Simulation summary

In2AlN3 in Imm2, -2.4% uniaxial strain along [001] / PBEsol / a-axis lattice constant 3.391 angstrom / cell parameter along the b axis 10.25 angstrom / unit-cell parameter c 4.672 angstrom / volumetric mass density 6.106 g/cm³ / mean distance to the closest neighbouring atom 1.979 angstrom / minimum distance from Al to its nearest neighbors 1.884 angstrom
CNTaTi in P4/mmm, No. 123 / PBEsol / formation energy per atom -1.26 eV per atom
Ga5P2As2Sb in Imm2 / GFN1-xTB (tight binding) / atomic volume 24.3 Å3/atom
Se4TaW, isolated sheet, uniaxial strain of +0.5% in the sheet plane, transverse to the shortest primitive vector / PBEsol / workfunction 5.37 eV
Ga6Al2PAs7 in P3m1 / GFN1-xTB (tight binding) / lowest zone-center optical phonon frequency (negative if imaginary) 25.28 1/cm
perovskite magnesium metagermanate, uniaxial strain ε = +3% along [001] / rigid-ion Morse (force field) / E_strained − E_unstrained 7.748 meV per atom / σ (uniaxial, tension positive) 8.667 GPa
Al3BN4 in P-43m, No. 215, (001) plane strained biaxially by +2.4% / PBEsol / calculated Eg 2.96 eV
Al2CdHfO6 in P-3m1, No. 164 / LDA / calculated minimum direct band gap 1.654 eV
ordered In0.75Al0.25N in Pm, No. 6, (100) plane strained biaxially by +1.5% / r²SCAN / me* 0.10 m0
ordered CuIn0.5Ga0.5O2 in P-3m1, No. 164 / PBEsol / compression modulus 146 GPa
MgHg3Zn4S8 in Pm, +2.25% uniaxial strain along [100], other dimensions held / PBEsol / me* 0.10 m0
As5Bi3O12 in P1, No. 1 / PBEsol+D3 / calculated Eg 2.58 eV
tungsten mononitride in P6_3mc, No. 186 / MACE-MPA-0 (machine-learned potential) / lowest zone-center optical phonon frequency (negative if imaginary) 75.83 1/cm
SrAl2HfO6 in P4/mmm, at 10 GPa / HSE06@PBE / calculated minimum direct band gap 4.720 eV
I6K2Sn in P4/mnc, No. 128 / PBE / hole conductivity effective mass (directional harmonic mean) 1.070 m0
NaTa3O8 in Pmmn, +1.2% uniaxial strain along [010] / PBEsol / atomic volume 14.4 Å3/atom [experiment: unstrained NaTa3O8 (Ibam): volume 11.05 Å³/atom (diffraction)]